PBEsol predicts that rhombohedral Al4C3 (R-3m) (+1.5% biaxial strain in the (11-20) plane) has an energy relative to the unstrained cell of 5.585 meV/atom and a mean in-plane stress, positive in tension of 5.150 GPa.
mBJ predicts that InO<sub>4</sub>P (#65) has a mean electron mass of 0.33 electron masses.
optB88-vdW predicts that the gold germanide Au<sub>2</sub>Ge (#194) (remark: doubtful: it includes the strain energy of another functional's geometry) has an energy of formation of 0.2 eV per atom.
r²SCAN gives GeCSi10 (Cm) (+2.25% shear strain between [010] and [001]) an energy relative to the unstrained cell of 1.686 meV/atom and a shear stress of 1.292 GPa.
rVV10 predicts that CdSnSe2 (P-6m2) has a computed band gap of 0.0 eV.
PET-MAD-S 1.6+D3(BJ) (machine-learned potential) predicts that trigonal LiNbO<sub>3</sub> (+2% [11-20] uniaxial strain) has a volume of 10 Å³ per atom. Experiment gives unstrained LiNbO3 (R3c) a volume of 10.63 Å³/atom (293 K, diffraction).
PBE+D2 predicts that ordered MoS<sub>1.5</sub>Se<sub>0.5</sub> (#156) (-3% [0001] uniaxial strain) has a computed smallest direct gap of 1.281 eV.
PBEsol gives Sc2GeSiO7 (Cm) (-1.6% biaxial strain in the (001) plane) a volume of 12 Å³ per atom.
PET-OMat-S (machine-learned potential) gives the strontium copper oxide Sr<sub>2</sub>CuO<sub>3</sub> (#71) ((001) plane strained biaxially by -2.4%, remaining dimensions unchanged) an energy relative to the unstrained cell of 12.28 meV/atom and a mean in-plane stress, positive in tension of -5.898 GPa.
PBE predicts that Ga4SbAs3 (P-43m) (remark: doubtful) has a shear modulus (Hill average) of 28.47 GPa, a Young's modulus (Hill average) of 72.83 GPa, an elastic constant C11 of 83.07 GPa, an elastic constant C12 of 40.81 GPa, an elastic constant C44 of 34.76 GPa and a Poisson's ratio (Hill average) of 0.279.
GW (G0W0 from LDA) gives GeTe (P63mc) a computed band gap of 0.5 eV. Measurements on GeTe (amorphous) find an optical gap of 0.52 eV (298 K, photon energy where absorption coefficient is 100 cm-1).
PBE predicts that C<sub>2</sub>GeRe<sub>4</sub>SiY<sub>2</sub> (#38) has a density of states within about 0.2 eV of the Fermi level of 0.471 states/eV per atom.